DFT results

Within DFT (r2SCAN), vanadium at the Sn position in BaCu$_{2}$SnSe$_{4}$ (CBTSe) (Ama2) (1 in 4) is found to have an a-axis length of 10.99 Å, a lattice parameter b of 11.37 Å, a c-axis length of 6.736 Å, a mean distance between the dopant and its 4 nearest neighbours of 2.391 Å and a volumetric strain based on volume per atom of -1.494 %.

Within DFT-PBEsol, Al at the Te position (Al$_{Te}$) in Rb$_{2}$TeCl$_{2}$Br$_{4}$ (I4/m) (1 in 4) is found to have an a-axis length of 7.283 Å, a c-axis length of 10.80 Å, a mean distance between the dopant and its 6 nearest neighbours of 2.442 Å and a volumetric strain based on volume per atom of -2.924 %.

CaLaNi$_{4}$In$_{2}$ (Pmm2) was studied in DFT (r2SCAN), where its a-axis length equals 4.056 Å, its lattice parameter b equals 5.190 Å and its c-axis length equals 7.091 Å.

Lu at the Pt position (Lu$_{Pt}$) in fluorite-type platinum dialuminide (1 in 16) was studied in DFT (r2SCAN), where its a-axis length equals 5.920 Å, its mean distance between the dopant and its 8 nearest neighbours equals 3.010 Å and its volumetric strain based on volume per atom equals 0.748 %.

Within DFT (r2SCAN), Sr$_{3}$Rh$_{4}$Zn$_{2}$ (C2/m) is found to have an a-axis length of 10.98 Å, a lattice parameter b of 4.343 Å, a c-axis length of 8.528 Å, a mass per unit volume of 6.687 g/cm^3, an avg. NN distance r$_{NN}$ of 2.718 Å and a β angle of the conventional unit cell of 100.5 °.

Ca at the Mg position (Ca$_{Mg}$) in SrMg$_{2}$Rh$_{2}$ (I4/mmm) (5.56% Ca) was studied in DFT (r2SCAN), where its a-axis length equals 4.361 Å, its c-axis length equals 11.16 Å, its mean distance between the dopant and its 4 nearest neighbours equals 2.773 Å and its volumetric strain based on volume per atom equals 1.147 %.

Nb at the Pd position (Nb$_{Pd}$) in TiPdGe (P-62m) (11.1% Nb) was studied in DFT (r2SCAN), where its a-axis length equals 6.741 Å, its c-axis length equals 3.581 Å, its mean distance between the dopant and its 4 nearest neighbours equals 2.660 Å and its volumetric strain based on volume per atom equals 0.606 %.

Within hybrid DFT (HSE06), Si at the Al position (Si$_{Al}$) in NaMg$_{2}$AlS$_{4}$ (I-42m) (1 in 8) is found to have an a-axis length of 5.961 Å, a c-axis length of 10.28 Å, a mean distance between the dopant and its 4 nearest neighbours of 2.286 Å and a volumetric strain based on volume per atom of 0.311 %.

Within DFT (r2SCAN), Pd$_{2}$PtSn$_{2}$ (Cmc2$_{1}$) is found to have an a-axis length of 4.274 Å, a lattice parameter b of 14.63 Å, a c-axis length of 5.740 Å, a mass per unit volume of 11.95 g/cm^3, an avg. NN distance r$_{NN}$ of 2.704 Å and a minimum nearest-neighbour distance of 2.681 Å.

Ge at the Pd position (Ge$_{Pd}$) in Pd$_{2}$B (Pnnm) (1 in 16) was studied in DFT (r2SCAN), where its a-axis length equals 4.645 Å, its lattice parameter b equals 5.220 Å, its c-axis length equals 3.178 Å, its mean distance between the dopant and its 3 nearest neighbours equals 2.204 Å and its volumetric strain based on volume per atom equals 1.200 %.

Cr at the vanadium position (Cr$_{V}$) in CaV$_{2}$O$_{6}$ (calcium metavanadate) (C2/m) (25% Cr) was studied in DFT (r2SCAN), where its a-axis length equals 10.20 Å, its lattice parameter b equals 3.659 Å, its c-axis length equals 7.029 Å, its mean distance between the dopant and its 5 nearest neighbours equals 1.796 Å and its volumetric strain based on volume per atom equals -0.118 %.

Y3PO3 (P-1) was studied in DFT (r2SCAN), where its a-axis length equals 3.700 Å, its lattice parameter b equals 6.660 Å and its c-axis length equals 10.33 Å.

Within DFT (r2SCAN), Ga at the Cd position (Ga$_{Cd}$) (next to 3 S and 1 Se) in Cd$_{2}$Zn$_{4}$S$_{5}$Se (Pm) (1 in 4) is found to have an a-axis length of 6.925 Å, a lattice parameter b of 3.925 Å, a c-axis length of 9.618 Å, a mean distance between the dopant and its 4 nearest neighbours of 2.477 Å and a volumetric strain based on volume per atom of -0.379 %.

Within DFT (r2SCAN), In at the Al position (In$_{Al}$) (site 2 of 2) in D022 niobium trialuminide (6.67% In) is found to have an a-axis length of 3.855 Å, a c-axis length of 8.658 Å, a mean distance between the dopant and its 12 nearest neighbours of 2.887 Å and a volumetric strain based on volume per atom of 2.031 %.

Pb substituting for Ge in Sr2Pt3Al4Ge (P-4m2) (1 in 4) was studied in DFT (r2SCAN), where its a-axis length equals 4.397 Å, its c-axis length equals 10.48 Å, its mean distance between the dopant and its 4 nearest neighbours equals 2.748 Å and its volumetric strain based on volume per atom equals 1.405 %.

A (010) film of ScHfAu$_{4}$ (about 9 Å thick ({100} on the underlying tetragonal axes)) was studied in DFT-PBEsol, where its a-axis length equals 7.040 Å, its lattice parameter b equals 9.337 Å, its avg. NN distance r$_{NN}$ equals 2.766 Å and its vertical distance between the top and bottom atoms equals 6.935 Å.

K substituting for Cs in Cs2MoCl4Br2 (I4/mmm) (1 in 8) was studied in DFT (r2SCAN), where its a-axis length equals 7.377 Å, its c-axis length equals 10.73 Å, its mean distance between the dopant and its 12 nearest neighbours equals 3.668 Å and its volumetric strain based on volume per atom equals -1.423 %.

Ta at the Hf position (Ta$_{Hf}$) (next to 6 N) in Hf$_{2}$VCN$_{2}$ (P3m1) (1 in 8) was studied in DFT (r2SCAN) (remark: doubtful: the cells may differ in a second way, such as a distortion that only some of them made, so their differences needn't come from the stated change), where its a-axis length equals 3.156 Å, its c-axis length equals 7.541 Å, its mean distance between the dopant and its 6 nearest neighbours equals 2.212 Å and its volumetric strain based on volume per atom equals -0.816 %.

Within DFT (r2SCAN), β-Mn-type Mo$_{3}$Al$_{2}$C is found to have an a-axis length of 6.853 Å, a mass per unit volume of 7.303 g/cm^3, an avg. NN distance r$_{NN}$ of 2.284 Å and a minimum nearest-neighbour distance of 2.150 Å. In experiments on Mo3Al2C (P4132), a = 6.864 Å (single crystal, 300 K).

Be at the Pt position (Be$_{Pt}$) in orthorhombic platinum silicide (Pnma) (1 in 16) was studied in DFT (r2SCAN), where its a-axis length equals 5.543 Å, its lattice parameter b equals 3.616 Å, its c-axis length equals 5.961 Å, its mean distance between the dopant and its 10 nearest neighbours equals 2.617 Å and its volumetric strain based on volume per atom equals -0.918 %.

Within DFT (r2SCAN), S at the P position (S$_{P}$) in rocksalt indium phosphide (Fm-3m) (1 in 16) is found to have an a-axis length of 5.495 Å, a mean distance between the dopant and its 6 nearest neighbours of 2.785 Å and a volumetric strain based on volume per atom of 0.129 %.

ZrAuGa (P3m1) was studied in DFT (r2SCAN), where its a-axis length equals 4.380 Å and its c-axis length equals 6.708 Å.

Hg$_{2}$SiTe$_{4}$ (I-42m) was studied in hybrid DFT (HSE06), where its a-axis length equals 6.511 Å, its c-axis length equals 11.44 Å, its mass per unit volume equals 6.432 g/cm^3, its avg. NN distance r$_{NN}$ equals 2.612 Å and its minimum nearest-neighbour distance equals 2.518 Å.

Cu2ZnSiS4 (Pc) was studied in hybrid DFT (HSE06), where its a-axis length equals 6.147 Å, its lattice parameter b equals 6.415 Å and its c-axis length equals 9.653 Å. Measurements on it find a = 6.134 Å (synchrotron powder X-ray diffraction, on the paper's own axes).